Computed values

Q: What does r²SCAN+rVV10 give for rhombohedral carborundum in R-3m?
A: The magnetic moment per atom is 0.00 μ_B/atom.

Task: estimate the r²SCAN+rVV10 result for monoclinic anhydrous magnesium oxalate in P21/c.
Answer: magnetic moment per atom 0.00 μ_B/atom

Q: What does PBE give for trigonal ScMo3C4 in P-3m1?
A: The magnetic moment per atom is 0.00 μ_B/atom.

Q: What does r²SCAN give for cubic double perovskite strontium gallium tantalate?
A: The formation energy is -3.05 eV per atom.

Task: estimate the r²SCAN result for SrGeN2 in I-42d.
Answer: ⟨ħω_LO⟩ 58 meV

Task: estimate the r²SCAN result for NaFeAs in P4/nmm.
Answer: electron density-of-states effective mass 2.81 mₑ, m*e along the lightest axis 1.82 mₑ, largest principal value of the conduction-band effective mass tensor 2.30 mₑ, splitting between the lowest and next conduction bands at the conduction band minimum 0.16 eV, valence-band DOS effective mass 1.97 mₑ and effective hole mass mh* along the direction of smallest mass 0.62 mₑ

Q: What does G0W0 from r²SCAN (with r²SCAN's spin-orbit coupling added) give for CaBrCl in Pnma?
A: The calculated lowest direct G₀W₀ quasiparticle gap including SOC is 7.17 eV and the calculated G0W0+SOC direct–fundamental gap difference is 0.00 eV.

Task: estimate the r²SCAN+rVV10 result for lenaite (silver iron disulfide).
Answer: hole effective mass in the heaviest direction 1.38 mₑ, splitting between the top two valence bands at the VBM 0.13 eV, minimum interband spacing to the next-higher band over near-edge electron states 0.17 eV and minimum energy spacing between the highest and second-highest valence bands near the band edge 0.03 eV

Task: estimate the r²SCAN result for SrPr2Sc2O7 in I4/mmm.
Answer: formation energy -3.58 eV per atom

Task: estimate the r²SCAN result for rhombohedral Pt3Tl4 in R-3m.
Answer: volume 23.1 Å³/atom

Experimentally, TiO2 (rutile, P42/mnm) has an electronic permittivity of 7.33 (low temperature).
Q: What does r²SCAN give for orthorhombic titanium(IV) oxide in Pnma?
A: The ion-clamped dielectric constant (r²SCAN) is 6.68.

Q: What does r²SCAN give for cubic KBa7 in Im-3m?
A: The volume is 66.4 Å³/atom.

In the lab, LaCuSi (P63/mmc) shows a volume of 21.41 Å³/atom (diffraction).
Q: What does r²SCAN give for hexagonal LaCuSi in P63/mmc?
A: The volume is 21.5 Å³/atom.

Q: What does Boltzmann equation in PET-MAD (on a structure that the potential relaxed and DFT didn't) give for monoclinic FePS in P21/c (temperature: 300, grain: 50)?
A: The mean phonon thermal conductivity κph at room temperature from the Peierls-Boltzmann equation with a learned interatomic potential is 69.80 W m-1 K-1, the phonon thermal conductivity in the direction of highest conductivity at room temperature from Boltzmann transport calculations with an ML potential is 72.10 W m-1 K-1, the lowest principal lattice thermal conductivity (LTC) at room temperature from a phonon BTE calculation with a machine learning potential (MLP) is 66.9 W m-1 K-1, the ratio of maximum to minimum directional lattice thermal conductivity at room temperature from the Boltzmann transport equation with a machine learning interatomic potential is 1.08, the isotopically pure mean κL at room temperature (MLIP, BTE) is 73.60 W m-1 K-1 and the mean ratio of phonon linewidth to phonon frequency at room temperature from the Boltzmann equation with MLIP force constants is 0.1 %.

Task: estimate the PBEsol result for tetragonal CaCu2Si2 in I4/mmm.
Answer: resistivity of a square wire of width 8 nm at room temperature 16.7 μΩ cm

Q: What does r²SCAN give for monoclinic ThTa2O7 in C2/m?
A: The off-diagonal fraction κOD/κL at room temperature (BTE, r2SCAN) is 24 %, the lattice thermal conductivity anisotropy ratio κ_max/κ_min at room temperature (BTE, r2SCAN) is 2.46, the worst-direction phonon thermal conductivity kph at room temperature (Boltzmann transport, r2SCAN) is 1.85 W m-1 K-1, the r2SCAN Boltzmann-equation mean phonon linewidth relative to frequency at room temperature is 5.5 %, the maximum directional lattice thermal conductivity at room temperature from the Boltzmann transport equation with r2SCAN is 4.56 W m-1 K-1 and the Λ50 at room temperature (phonon BTE, r2SCAN) is 6.4 nm.